Computed values

PBEsol predicts that MgGaF₅ (C2/c, no. 15) (-1.2% (100) biaxial strain) has a harmonic mean of the directional hole effective masses of 3.546 m_0, an E_strained − E_unstrained of 2.472 meV atom⁻¹ and an average in-plane stress (tensile positive) of -2.635 GPa.
rSCAN gives GaBiS₂ (R3̄m, no. 166) a theoretical bandgap energy of 0.00 eV.
r2SCAN+D3(BJ) gives PSeCl (P2₁/m, no. 11) (remark: doubtful: it relaxed to a cell whose proportions differ from the given one's by over 8%) a lowest optical-branch frequency at the BZ center (negative for an imaginary mode) of -148.5 cm⁻¹, a photon energy at which the absorption coefficient reaches 10 μm⁻¹ of 2.181 eV, a spectral reflectance at 589 nm of 34.23 %, a refractive index at a wavelength of 589 nm of 3.778, an imaginary part of the refractive index at 589 nm of 0.382 and a refractive index at a wavelength of 193 nm of 1.460.
SG4 gives Heusler TiFe₂Sn an elastic stiffness c44 of 120.8 GPa, a ν_VRH of 0.257, a polycrystalline P-wave velocity of 6.476 km s⁻¹, a S-wave velocity of the polycrystalline material of 3.703 km s⁻¹ and a Θ_D (elastic) of 517.4 K.
r²SCAN gives Pb₄SSeTe₂ (C2/m, no. 12) a theoretical smallest valence-to-conduction band gap at the same k-point of 0.905 eV.
r²SCAN gives Ba₃ScPt₄ (P4/mmm, no. 123) a theoretical bandgap energy of 0.00 eV.
PBEsol gives NaLaTi₂O₆ (P4/mmm, no. 123) (+1% (100) biaxial strain) (remark: doubtful) an electron effective mass m* of 0.61 m_0.
r2SCANh gives Ca2CdPBi (Cmc21) a theoretical bandgap energy of 1.00 eV.
r2SCAN+D3(BJ) gives ZnGeAs2 (Ama2) (remark: doubtful: it includes the strain energy of another functional's geometry) a relative energy vs. I4̄2d ordering of 40.45 meV atom⁻¹.
PBEsol+D3(BJ) predicts that GaAl₄PAs₄ (Imm2, no. 44) (remark: doubtful) has an electron effective mass m* of 0.32 m_0.
PBEsol predicts that Rh₂CoIn (I4/mmm, no. 139) has a theoretical density of 11.02 g/cm³, a ⟨d_NN⟩ of 2.681 angstrom, a lattice parameter along the a axis of 4.011 angstrom, a cell length c of 7.115 angstrom and an average distance from the In site to its 12 nearest neighbors of 2.732 angstrom.
SevenNet-l3i5 (machine-learned potential) gives ordered Cd₀.₂₅Mg₀.₇₅O (R3̄m, no. 166) a formation energy from the elements of -2.25 eV/atom.
PBEsol gives Heusler MnCo₂Sn (uniaxial ε_[110] = +3%, ε_⊥ = 0) a ⟨d_NN⟩ of 2.551 angstrom, a shortest Mn nearest-neighbour distance of 2.548 angstrom and a distance from Mn to its farthest first-shell neighbor of 2.613 angstrom.
PBEsol gives Hg₂Cd₅S₄Se₃ (R3m, no. 160) a formation energy from the elements of -0.47 eV/atom.
PBEsol gives Fe9Co2Pt (P4/mmm) a polycrystalline shear modulus in the Voigt-Reuss-Hill approximation of 96.04 GPa, a Young's modulus (Voigt–Reuss–Hill average) of 250.5 GPa, an elastic stiffness c11 of 352.8 GPa, an elastic stiffness c12 of 95.41 GPa, an elastic stiffness c13 of 182.2 GPa and an elastic stiffness c33 of 296.6 GPa.
PBEsol gives tetragonal SrTiO3 (I4/mcm) (-2% biaxial strain in the (001) plane) a lattice parameter along the a axis of 5.386 angstrom, a cell length c of 7.934 angstrom, a theoretical density of 5.295 g/cm³, a ⟨d_NN⟩ of 2.065 angstrom, a shortest Sr nearest-neighbour distance of 2.572 angstrom and a distance from Sr to its farthest first-shell neighbor of 2.940 angstrom. When unstrained SrTiO3 (I4/mcm) is measured, a = 5.507, c = 7.796 Å (50 K). When unstrained SrTiO3 (Pm-3m) is measured, the density is 5.1 g/cm³.
DD-RSH-CAM predicts that KTaO3 (Pm-3m) (+0.75% shear strain between [110] and [001]) has a theoretical bandgap energy of 4.25 eV. Experimentally, unstrained KTaO3 (Pm-3m) has a band gap of 3.4 eV.
GLLB-SC predicts that α-B₂O₃ (P3₁21, no. 152) ([0001] axis strained uniaxially by -3%) (remark: doubtful: the result may have an error that comes from the set-up or the analysis) has an electron effective mass m* of 2.25 m_0.
r²SCAN gives Pb₃Si₃N₈ (P6̄, no. 174) (at the lattice parameters of Ge₃Si₃N₈) a ⟨d_NN⟩ of 1.790 angstrom and an average distance from the Pb site to its 4 nearest neighbors of 2.089 angstrom.
HSE06+D3 gives In4Ga2Se5S (P3m1) a theoretical bandgap energy of 1.34 eV.
rev-vdW-DF2 gives C₃Se₈ (P1̄, no. 2) (at 2 GPa) an atomic volume of 21.0 Å3/atom.
PET-OMAD-S (machine-learned potential) predicts that CaGeTe₂ (Imma, no. 74) has a polycrystalline shear modulus in the Voigt-Reuss-Hill approximation of 27.15 GPa, a Young's modulus (Voigt–Reuss–Hill average) of 67.82 GPa, a highest Γ-point phonon frequency of the simulation cell of 213.1 cm⁻¹, a relative energy vs. R3̄m ordering of -12.99 meV atom⁻¹, a ν_VRH of 0.249 and a polycrystalline P-wave velocity of 3.909 km s⁻¹.
HSE06 predicts that Ba5Ga5Sn (P-6m2) (+3.6% biaxial strain in the (0001) plane) has an atomic volume of 32.5 Å3/atom.
rev-vdW-DF2 gives HfZr₂S₅Te (P1, no. 1) (under biaxial strain of +2% in the (001) plane, other dimensions fixed) (remark: doubtful) an electron effective mass m* of 0.68 m_0.